Calculated properties

| compound | space group | theory | remark | atomic volume [Å^3/atom] | experiment |
|---|---|---|---|---|---|
| Ta4Ti2SnPb | C2 | SevenNet-0 (machine-learned potential) | - | 18.9 | - |
| Ba4ZnCuH12 | Cmmm | PBEsol | doubtful: it relaxed to a cell whose proportions differ from the given one's by over 8% | 12.9 | - |
| Ca4AgCuN2 | Amm2 | PET-OMAD-S (machine-learned potential) | - | 19.1 | - |
| CsCaSbBr6 | P312 | HSE06 | - | 43.3 | - |
| Re3S3Se2Te | Cm | rev-vdW-DF2 | - | 19.9 | - |
| Y2PoTe | P4/mmm | PET-MAD-S 1.6 (machine-learned potential) | - | 30.4 | - |
| SnCd3Se4 | I-42m | r²SCAN | - | 31.1 | - |
| Ti3Rh6SnGe2 | Immm | PBEsol | - | 14.3 | - |
| Nb3Bi | Pm-3n | PET-MAD-S 1.6 (machine-learned potential) | - | 19.1 | - |
| InGa3S6 | P1 | r²SCAN | - | 22.9 | - |
| ZrNi2Si2 | I4/mmm | r²SCAN | - | 13.6 | volume = 13.61 Å³/atom (diffraction) |
| HfZr2Ru3Co3Al3 | Imm2 | HSE06 | - | 14.3 | - |
| Mg3IrCu | Cmcm | PET-OMAD-S (machine-learned potential) | - | 16.1 | - |
| Zn4Sn3SiP8 | C2 | PBEsol | - | 21.4 | - |
| Sr3PbO5 | P-43m | PBEsol | - | 18.3 | - |
| La3Ag2 | Fmmm | BEEF-vdW | - | 30.5 | - |